Computed values

Crystal  Space group  System  experiment  Method  Remark  Result
TiC  P63/mmc  -  TiC (Fm-3m): bulk modulus = 240 GPa  RPBE  -  bulk modulus B0 186 GPa
ordered Hf0.5Zr0.5O2  #88  +1.2% uniaxial strain along [001]  -  PET-OMat-S (machine-learned potential)  -  strain energy 1.273 meV/atom; stress along the uniaxial loading direction (positive for tension) 2.925 GPa
ordered Si0.5Sn0.5  #164  -  -  DFT-PBEsol  -  density of electronic states g(E) within roughly 0.2 eV on either side of the Fermi level 0.292 states/eV per atom
barium lanthanum iridium oxide Ba2LaIrO6  #148  +2.4% biaxial strain in the (0001) plane  -  PW91  -  density of electronic states g(E) within roughly 0.2 eV on either side of the Fermi level 0.378 states/eV per atom; spin polarization near the Fermi level -89.87 %; maximum local spin moment 1.007 μB
copper tungsten sulfide CuWS4  #2  -  -  TPSS  doubtful: it includes the strain energy of another functional's geometry  formation energy from the elements -0.20 eV atom⁻¹
GaAlBN3  #156  at 6 GPa  -  DFT-r2SCAN  -  V/N 9.0 A^3/atom
Ca4NiMoO8  Cmmm  -  -  DFT-r2SCAN  -  calculated gap between occupied and unoccupied bands at the sampled k-points (may overestimate the band gap, reported as 0 below 0.1 eV) 1.22 eV
ordered IrSi0.25Ge0.75  #8  -  -  MACE-MPA-0 (machine-learned potential)  -  bulk modulus B0 169 GPa
strontium barium hafnium oxide SrBaHf2O6  #65  on the lattice of SrBaTi2O6  -  DFT-r2SCAN  -  direction-averaged hole mass mh (harmonic mean) 0.570 m_e
TaNb4N5  R-3m  at 8 GPa  -  r2SCAN+rVV10  -  density of electronic states g(E) within roughly 0.2 eV on either side of the Fermi level 0.456 states/eV per atom
intermetallic AgCuAl2  #187  -1.5% biaxial strain in the (0001) plane  -  DFT-PBEsol  -  lowest optical phonon frequency at Γ (imaginary shown as negative) 72.93 cm^-1
V2Pb2O6F  #1  -  -  DFT-r2SCAN  -  net magnetization 0.00 Bohr magnetons per atom
hafnium zirconium nitride HfZr5N6  #187  -  -  DFT-PBE  -  formation energy from the elements -1.91 eV atom⁻¹
VSnSe4  -  sheet  -  DFT-PBEsol  -  density of electronic states g(E) within roughly 0.2 eV on either side of the Fermi level 0.473 states/eV per atom
cubic perovskite BaTiO3  -  -4.5% biaxial strain in the (001) plane, other dimensions held  unstrained BaTiO3 (Pm-3m): band gap = 3.41 eV (thermal gap from high-temperature equilibrium conductivity (above 600 C), conductivity minimum vs PO2)  DFT-PBEsol  -  calculated minimum direct band gap 1.885 eV
Na2Be2AsSb  #187  -  -  SCAN  -  conduction-band effective mass 0.46 m_e
Mo6PbS8 Chevrel phase  -  -  -  DFT (LDA)  doubtful  density of electronic states g(E) within roughly 0.4 eV on either side of the Fermi level 0.473 states/eV per atom
PbCdS2  R3m  -  -  PW91  -  conduction-band effective mass 0.73 m_e
sodium telluride Na2Te  #194  -  Na2Te (Fm-3m): volume = 32.42 Å³/atom (diffraction)  DFT-PBEsol  -  V/N 27.9 A^3/atom
ZrSi2O6  #5  -  -  DFT-PBE  doubtful  direction-averaged hole mass mh (harmonic mean) 4.180 m_e
RhCo  R-3m  +2% uniaxial strain along [11-20]  -  vdW-DF-cx  -  density of electronic states g(E) within roughly 0.2 eV on either side of the Fermi level 1.559 states/eV per atom; avg. Fermi velocity vF 3.396 10⁵ m/s; spin polarization near the Fermi level -26.22 %; maximum local spin moment 1.817 μB
ordered Ge0.25Si0.75  #63  -  -  DFT-r2SCAN  -  V/N 20.7 A^3/atom
sodium lithium aluminum oxide NaLiAl2O4  #7  +2% biaxial strain in the (100) plane  -  MACE-MPA-0 (machine-learned potential)  -  V/N 12.2 A^3/atom
MgZnSi2O6  R3  -2.4% uniaxial strain along [11-20]  -  DFT-HSE06  -  calculated minimum direct band gap 6.832 eV